When SiC (P3m1) is measured, the volume is 10.35 Å³/atom (diffraction). According to r²SCAN, 21R-silicon carbide has an atomic volume of 10.3 Å³ per atom.
At the GGA-PBEsol level, V2AgGa [P4/mmm, tetragonal] shows a density of states within about 0.2 eV of the Fermi energy of 0.951 states/eV per atom, a mean Fermi speed of 3.079 10⁵ m/s, a GH of 49.52 GPa, an isotropic Young's modulus in the Voigt–Reuss–Hill (VRH) scheme of 135.3 GPa, an elastic stiffness coefficient c11 of 194.3 GPa and an elastic stiffness coefficient c12 of 181.4 GPa.
According to HSE, YTlSnI6 [P312, trigonal] has a calculated minimum direct energy gap of 3.527 eV and a hole effective mass (harmonic mean over directions) of 2.648 m_e.
According to GFN1-xTB (tight binding), SnGe9 [Imm2] has a density of states within about 0.4 eV of the Fermi energy of 0.072 states/eV per atom.